DFT results

MnNBr (space group P-6m2), pressure: 1 GPa | r2SCANh (remark: not the ground state) | total magnetic moment per atom: 1.3 μB per atom
HfSiN2O (space group Cm) | MACE-MPA-0 (machine-learned potential) | K0: 96 GPa
Pb2Zn3S4Se (space group R3m) | DFT (LDA) | calculated VBM–CBM gap: 0.3 eV
In5N3As2 (space group I-4m2) | DFT-PBEsol | Debye temperature (elastic): 254.8 K
rhombohedral Bi (space group R-3m) | DFT-r2SCAN | V/N: 37 Å3/atom [experimental value: volume = 35.38 Å³/atom (diffraction)]
Cd2TiGeO6 (space group R3), on the lattice of Mg2TiGeO6 | DFT-PBE | min. optical phonon freq. at Γ (imag. as negative): 123.8 1/cm | mean electronic dielectric constant ε∞: 5.086
titanium platinum silicide TiPtSi2 (space group Pmmm) | DFT-PBE | calculated VBM–CBM gap: 0.0 eV
GaAlP2 (space group P3m1), at 2 GPa | DFT-PBEsol | ΔV/V0: -2.183 %
spinel ZnIn2O4 | HSE06@PBE | calculated lowest direct band-gap energy E_dir: 2.869 eV
Hg3SnS2Te2 (space group P4/mmm) | DFT-PBEsol | electronic DOS in a window of about ±0.2 eV centered on the Fermi energy: 0.376 states/eV per atom
Ge4S3Se, two-dimensional (2D) nanosheet | DFT-HSE06 | calculated lowest direct band-gap energy E_dir: 1.825 eV
SnGeSi2O8 (space group Imm2), (010) biaxial strain, ε∥ = +2%, ε⊥ = 0 | BLYP | electron effective mass m*: 0.28 m_0
Sr2H2ClBr (space group P4mm), +1.6% uniaxial deformation along [100] | PET-MAD-S 1.6+D3(BJ) (machine-learned potential) | strain energy: 0.884 meV per atom | uniaxial stress (+ tensile, − compressive): 0.884 GPa
magnesium zinc oxide MgZn3O4 (space group P3m1), -0.5% biaxial strain parallel to (10-10) | DFT-PBEsol | electron effective mass m*: 0.21 m_0
magnesium cobalt titanium oxide MgCoTi2O6 (space group R3) | PET-OMat-S (machine-learned potential) | V/N: 11 Å3/atom
Sn3Si2 (space group R3m) | DFT-PBE (remark: doubtful) | electronic DOS in a window of about ±0.2 eV centered on the Fermi energy: 0.056 states/eV per atom
Lu (space group P63/mmc) | DFT (LDA) | electronic DOS in a window of about ±0.2 eV centered on the Fermi energy: 1.583 states/eV per atom | average electron speed at the Fermi level: 3.100 10⁵ m/s
Mn3Co6Ga2Ge (space group P-3m1) | DFT-PBEsol | unit cell dimension a: 3.987 angstrom | c-axis lattice parameter: 9.765 angstrom | ρ: 9.024 g/cm³ | ⟨dNN⟩: 2.425 angstrom
NaBiTe2 (space group P3m1) | PET-OMat-S (machine-learned potential) | c44: 6.23 GPa | νH: 0.395
zincblende SiGe | GFN1-xTB (tight binding) | V/N: 23 Å3/atom
barium strontium ruthenium oxide BaSrRu2O6 (space group P4/mmm), +2% uniaxial deformation along [110] | DFT-PBE | electronic DOS in a window of about ±0.2 eV centered on the Fermi energy: 0.467 states/eV per atom | spin polarization ratio near the Fermi energy: -3.87 % | highest spin magnetic moment among all atomic sites: 1.014 μ_B | strain energy: 3.274 meV per atom | uniaxial stress (+ tensile, − compressive): 4.111 GPa
MnCo3 intermetallic (space group Pm-3m) | DFT-r2SCAN | V/N: 12 Å3/atom
HfZrTi2Si4 (space group Pmmm) | WC | electronic DOS in a window of about ±0.2 eV centered on the Fermi energy: 0.563 states/eV per atom
barium sulfide BaS2 (space group C2/c), +3% biaxial strain parallel to (001) | revPBE+D3(BJ) | calculated lowest direct band-gap energy E_dir: 1.780 eV
WMo6 intermetallic (space group Fmmm), -3% biaxial strain parallel to (010) | PET-MAD-S 1.6 (machine-learned potential) | strain energy: 32.58 meV per atom | ⟨σ∥⟩ (tension positive): -11.29 GPa
hafnium zirconium titanium oxide Hf2ZrTiO8 (space group P-42m), +2.4% biaxial strain parallel to (001) | DFT-r2SCAN | calculated lowest direct band-gap energy E_dir: 3.855 eV
YPdGa2 intermetallic (space group Cmmm) | DFT-PBE | electronic DOS in a window of about ±0.2 eV centered on the Fermi energy: 0.521 states/eV per atom
rocksalt VO, -3% biaxial strain parallel to (110) | DFT-PBEsol | electronic DOS in a window of about ±0.4 eV centered on the Fermi energy: 0.640 states/eV per atom | highest spin magnetic moment among all atomic sites: 1.717 μ_B | ⟨σ∥⟩ (tension positive): -6.324 GPa
cubic WO3, (110) biaxial strain, ε∥ = +1.5%, ε⊥ = 0 | SevenNet-0 (machine-learned potential) | strain energy: 10.08 meV per atom | ⟨σ∥⟩ (tension positive): 7.239 GPa
BeHgZn2Te4 (space group I-42m) | PET-OMat-S+D3(BJ) (machine-learned potential) | V/N: 28 Å3/atom
indium copper oxide InCu7O4 (space group C2/m), -0.5% uniaxial deformation along [001] | DFT-PBE | V/N: 15 Å3/atom
bismuth titanium aluminum oxide Bi2TiAlO6 (space group Fm-3m), pressure: 6 GPa | PET-OMat-S (machine-learned potential) | V/N: 11 Å3/atom